Simulation summary

At the DFT-PBEsol level, Bi$_3$FeMo$_2$O$_{12}$ in C2/c shows a volume of 13.6 Å³/atom. At the r2SCAN+D4 level, LiZnPO$_4$ in Cc shows a volume of 11.8 Å³/atom. Experiment gives it a volume of 11.97 Å³/atom (diffraction). According to DFT-r2SCAN, spinel MnCr$_2$S$_4$ in Fd$\bar{3}$m has a volume of 18.4 Å³/atom. When it is measured, the volume is 18.45 Å³/atom (diffraction). At the r2SCAN+rVV10 level, Ba$_2$V$_2$Te$_2$O$_{11}$ in P2$_1$/m shows a volume of 15.9 Å³/atom. Experiment gives it a volume of 16.18 Å³/atom (293 K, diffraction). According to MS2, CsLu7Se11 in Cmce has a volume of 28.1 Å³/atom. Experiment gives CsLu7Se11 (Cmce) a volume of 28.19 Å³/atom (293 K, diffraction). At the r2SCAN+rVV10 level, D019 Mn$_3$Ge shows a volume of 13.4 Å³/atom. According to DFT-r2SCAN, NaCl-type LiBr has a volume of 20.6 Å³/atom. In experiments on it, the volume is 20.81 Å³/atom (diffraction). According to PBE+D3, Heusler Ni$_2$VSn in Fm$\bar{3}$m has a volume of 13.3 Å³/atom. Measurements on Ni2VSn (Fm-3m) find a volume of 13.74 Å³/atom (diffraction). According to DFT-PBEsol, GdCd4O(BO3)3 in Cm has a volume of 11.9 Å³/atom. When it is measured, the volume is 12.04 Å³/atom (293 K, diffraction). At the RPBE level, matlockite-type BaClF in P4/nmm shows a volume of 25.5 Å³/atom. In experiments on it, the volume is 23.25 Å³/atom (diffraction). According to r2SCAN0, Cd$_4$As$_2$Br$_3$ in Pa$\bar{3}$ has a volume of 28.6 Å³/atom. Experiment gives it a volume of 27.95 Å³/atom (150 K, diffraction). At the LAK level, LuAg$_2$ in I4/mmm shows a volume of 21.6 Å³/atom. At the r2SCANh level, Cs$_2$HgSn$_3$S$_8$ in P2$_1$2$_1$2$_1$ shows a volume of 32.1 Å³/atom. In the lab, Cs2HgSn3S8 (P212121) shows a volume of 30.25 Å³/atom (293 K, diffraction). At the optB86b-vdW level, Cr$_5$B$_3$ in I4/mcm shows a volume of 9.1 Å³/atom. Measurements on it find a volume of 9.18 Å³/atom (diffraction). According to PET-OMat (a learned potential that was trained on PBE), at its own relaxed structure and not DFT's, D022 TaAl$_3$ has a volume of 16.0 Å³/atom. As measured, it has a volume of 15.75 Å³/atom (293 K, diffraction). At the DFT-HSE06 level, pyrite-type SiP2 in Pa-3 shows a volume of 15.3 Å³/atom. In the lab, it shows a volume of 15.28 Å³/atom (diffraction). According to r2SCAN+D3, NASICON-type RbTi$_2$(PO$_4$)$_3$ has a volume of 13.1 Å³/atom. In experiments on it, the volume is 12.97 Å³/atom (295 K, diffraction). According to r2SCAN-L, tetragonal Na3PS4 in P-421c has a volume of 21.0 Å³/atom. In experiments on it, the volume is 21.44 Å³/atom (300 K, diffraction). At the r2SCAN-L level, beta-GaS in P6$_3$/mmc shows a volume of 22.9 Å³/atom. In the lab, GaS (P63/mmc) shows a volume of 21.57 Å³/atom (diffraction). According to PBE+D3, Na$_3$WO$_4$Cl in P4/nmm (remark: D3 may have made this false) has a volume of 16.6 Å³/atom. In experiments on it, the volume is 16.83 Å³/atom (293 K, diffraction). At the rev-vdW-DF2 level, LaCuOTe in P4/nmm shows a volume of 20.2 Å³/atom. According to vdW-DF-cx, Hf3Ge2 in P4/mbm has a volume of 18.4 Å³/atom. At the DFT-PBE level, ferroelectric LiNbO3 in R3c shows a volume of 10.9 Å³/atom. In experiments on LiNbO3 (R3c), the volume is 10.55 Å³/atom (diffraction). According to BEEF-vdW, Th$_7$Rh$_3$ in P6$_3$mc has a volume of 27.8 Å³/atom. Experimentally, it has a volume of 27.40 Å³/atom (diffraction).